Computed values

Ta2Al3C4 in P6_3/mmc, #194, +2% strain along [1-100], no Poisson relaxation | DFT (r2SCAN) | average DOS within approximately ±0.4 eV of the Fermi level 0.133 states/eV per atom | elastic strain energy 6.080 meV/atom | uniaxial stress σ (positive in tension) 8.458 GPa
ordered AlSe0.75S0.25 in P3m1, #156 | PBEsol+D3 | electron band mass 0.57 mₑ
YInN2 in C2/m, -2% uniaxial strain along [100] | DFT (PBEsol) | maximum first-shell Y–neighbour separation r_max 2.476 Å | average Poisson strain 0.497 %
Sr2LaNbO6 in P4/mmm | MACE-MPA-0 (machine-learned potential) (remark: without LO-TO splitting) | highest optical phonon frequency at Γ 741 cm^-1
HfZr2TiO8 in C222, -3% uniaxial strain along [100] | MACE-MPA-0 (machine-learned potential) | atomic volume 13.9 Å³/atom
alpha-cristobalite GeO2 in P41212, +1.2% biaxial strain in the (001) plane | DFT (LDA) | atomic volume 14.0 Å³/atom; vs experiment: unstrained GeO2 (P42/mnm): volume = 9.20 Å³/atom (diffraction)
Cs2O in R-3m, #166, -1% (0001) biaxial strain | DFT (PBE) | atomic volume 38.7 Å³/atom; vs experiment: unstrained Cs2O (R-3m): volume = 33.10 Å³/atom (diffraction)
ordered InTe0.25Se0.25S0.5 in P3m1, #156, -3% (0001) biaxial strain | PBE+D3(BJ) | atomic volume 28.1 Å³/atom
Ag3Au3Sn2 in Pm | DFT (PBEsol) | average DOS within approximately ±0.2 eV of the Fermi level 0.275 states/eV per atom
CdZnS2 in P3m1 | DFT (PBEsol) | calculated E_g^dir 1.317 eV
NbVSi2 in Pmmm | DFT (PBEsol) | average DOS within approximately ±0.2 eV of the Fermi level 0.636 states/eV per atom
rutile TiO2 in P4_2/mnm, #136, (001) biaxial strain, ε_∥ = -3%, ε_⊥ = 0 | PET-OMat-S (machine-learned potential) (remark: without LO-TO splitting) | highest optical phonon frequency at Γ 847 cm^-1; vs experiment: unstrained TiO2 (rutile, P42/mnm): highest zone-centre phonon = 826 cm⁻¹ (Raman-active B2g mode)
ScSi2NbO8 in I-4m2, #119, +3.6% (001) biaxial strain | DFT (PBE) | atomic volume 11.2 Å³/atom
HfZrS2Se2 in P3m1, +2.4% biaxial strain in the (0001) plane | DFT (LDA) | electron band mass 0.59 mₑ
ordered Si0.5Ge0.5SSe, sheet | DFT (PBEsol) (remark: doubtful) | workfunction 5.43 eV
ordered HfSnSe0.5S3.5 in P1, #1 | DFT (PBEsol) | atomic volume 20.2 Å³/atom
ordered Ga0.5Al0.5P0.5As0.5 in Pmm2, #25, uniaxial strain ∥ [010]: -0.8% | GW (G0W0 from PBE) | calculated E_g^dir 1.998 eV
Fe2Co2BC in Pm, #6, uniaxial strain ∥ [100]: +1.5% | PET-OMat-S (machine-learned potential) | elastic strain energy 1.122 meV/atom | uniaxial stress σ (positive in tension) 2.570 GPa
Ti4In2BO in P-3m1 | DFT (r2SCAN) | D(E_F) 0.546 states/eV per atom
SnPtSe4 in P-3m1, #164 | vdW-DF-cx | average DOS within approximately ±0.2 eV of the Fermi level 0.141 states/eV per atom
MgSiO3 in Cm, #8, at p = 10 GPa | DFT (r2SCAN) | electron band mass 0.41 mₑ
CuAlF2Cl2 in P4mm, #99 | PBE+D3(BJ) | atomic volume 17.0 Å³/atom
Fe2Pt3Ni3 in C2/m, #12 | DFT (PBE) | atomic volume 13.1 Å³/atom
wurtzite CdTe in P63mc | hybrid DFT (HSE06) | calculated band gap 1.42 eV; vs experiment: CdTe (wurtzite, P63mc): band gap = 1.53 eV (nanostructure, micro-photoluminescence)